MnCoSb4 (space group P2/m), +1% uniaxial strain along [100] by DFT-PBEsol → N(E) within ~0.2 eV of E_F 0.496 states/eV per atom, DOS spin polarization near E_F -35.25 %, maximum atom-resolved spin moment 2.052 Bohr magnetons, strain energy 0.700 meV/atom, uniaxial stress (+ tensile, − compressive) 1.140 GPa
hexagonal LaH3O3 by DFT-r2SCAN → hole effective mass (harmonic mean over directions) 1.106 m₀
BaSrAsCl (space group P4/mmm) by DFT-PBEsol → C44 13.37 GPa, Poisson's ratio (Voigt–Reuss–Hill average) 0.255, longitudinal sound speed in the polycrystalline material 3.867 km s⁻¹, v_t (polycrystal) 2.217 km s⁻¹, Debye temperature (elastic) 232.0 K
MnP2FeO6 (space group R3), -1.5% biaxial strain in the (0001) plane by DFT-PBEsol → magnetic moment per atom 0.1 μB per atom
AlNbO4 (space group P21) by WC (remark: doubtful) → hole effective mass (harmonic mean over directions) 2.447 m₀
zinc blende aluminum phosphide by PET-OMAD-S (machine-learned potential) → bulk modulus 83 GPa; vs expt.: bulk modulus = 95 GPa
ordered Zr0.5Ti0.5TaSi2 (space group Pmmm), at 6 GPa by revPBE → N(E) within ~0.2 eV of E_F 0.463 states/eV per atom
HfWAlC (space group P-6m2) by DFT-PBEsol → N(E) within ~0.2 eV of E_F 0.531 states/eV per atom
CaBe2Ge2-type ThNi2P2 by DFT (LDA) → N(E) within ~0.2 eV of E_F 0.457 states/eV per atom
Ag2MnN2 (space group P-3m1) by DFT-HSE06 → magnetic moment per atom 0.5 μB per atom
BaMnSb2 (space group I4/mmm), -0.75% uniaxial strain along [110] by DFT-r2SCAN → unit-cell edge length a 4.465 Å, c-axis length 24.80 Å, density ρ 5.855 g/cm^3, mean nearest-neighbor separation 3.062 Å, shortest Mn–X distance (X in the first shell) 2.767 Å, d_max from Mn to its first coordination shell 2.767 Å; vs expt.: unstrained BaMnSb2 (I4/mmm): a = 4.53, c = 24.34 Å (diffraction)
ordered Sn0.25Ge0.625Si0.125 (space group P3m1), +2.25% uniaxial strain along [0001] by DFT-PBEsol → calculated VBM–CBM gap 0.0 eV
ordered In0.2Ga0.4Al0.4P (space group Imm2), -1.2% biaxial strain in the (010) plane by DFT-HSE06 → calculated lowest direct bandgap 2.096 eV
In3GaN3As (space group Amm2), +1.5% shear strain between [001] and [100] by SevenNet-l3i5 (machine-learned potential) → strain energy 0.559 meV/atom, shear stress σ_s 0.674 GPa
indium monosulfide (InS) (space group Pnnm) by MACE-MPA-0 (machine-learned potential) (remark: doubtful: it relaxed to a cell whose proportions differ from the given one's by over 8%) → cell volume per atom 25 Å³ per atom; vs expt.: volume = 23.29 Å³/atom (diffraction)
NaHgP (space group P6_3mc) by r2SCAN+D3(BJ) → min. optical phonon freq. at Γ (imag. as negative) 22.04 cm⁻¹